{"compound": "InCrBr3", "space_group": "P21/c, No. 14", "system": "-0.5% biaxial strain in the (001) plane", "method": "rev-vdW-DF2", "mean atomic volume [Å³ per atom]": 28.1}
{"compound": "chalcopyrite LiInTe2", "system": "+4.5% biaxial strain in the (001) plane, other dimensions held", "method": "DFT-PBE", "remark": "without LO-TO splitting", "top zone-centre optical mode [cm-1]": 247}
{"compound": "InGa2P2As", "space_group": "I-4m2, No. 119", "method": "PET-OMAD-S (machine-learned potential)", "formation energy per atom [eV/atom]": -0.29}
{"compound": "MgCdZn2S4", "space_group": "P3m1, No. 156", "method": "HSE06@PBE", "calculated smallest valence-to-conduction band gap at the same k-point [eV]": 2.731}
{"compound": "Ti2MnFe", "space_group": "P4/mmm, No. 123", "method": "DFT (LDA)", "formation energy per atom [eV/atom]": -0.45}
{"compound": "Pb6O", "space_group": "P-31c, No. 163", "system": "-3% biaxial strain in the (0001) plane", "method": "DFT-PBEsol", "unit-cell edge length a [Å]": 5.885, "c-axis length [Å]": 12.11, "ρ [g/cm3]": 11.52, "average distance from each atom to its closest neighbor [Å]": 2.523, "minimum first-shell coordination distance d_min of O [Å]": 2.523, "longest O bond length in the first coordination shell [Å]": 2.523}
{"compound": "β-Sn3N4", "method": "DFT (r2SCAN)", "remark": "doubtful", "harmonic average of the effective mass of holes over crystal directions [m0]": 2.594}
{"compound": "InNa3Se2", "space_group": "Pmmm, No. 47", "system": "at 1 GPa", "method": "PET-OMAD-S (machine-learned potential)", "mean atomic volume [Å³ per atom]": 29.9}
{"compound": "monoclinic NaOH", "system": "+1% biaxial strain in the (001) plane", "method": "DFT-PBEsol", "longest H bond length in the first coordination shell [Å]": 0.978, "out-of-plane strain normal to (001) [%]": -0.597}
{"compound": "ZrSnSe4", "system": "sheet, +2% uniaxial strain in its plane, at right angles to a shortest lattice vector, other dimensions held", "method": "DFT (r2SCAN)", "density of electronic states g(E) within roughly 0.2 eV on either side of the Fermi level [states/eV per atom]": 0.163}
{"compound": "Heusler TiCo2Sn", "space_group": "Fm-3m, No. 225", "system": "at 4.5 GPa", "method": "MACE-MPA-0 (machine-learned potential)", "mean atomic volume [Å³ per atom]": 13.5, "expt.": "TiCo2Sn (Fm-3m) at ambient pressure: volume = 13.96 Å³/atom (diffraction)"}
{"compound": "Ag3Bi2SbS6", "space_group": "P-3m1, No. 164", "method": "HSE06+D3(BJ)", "calculated band-gap energy [eV]": 0.77}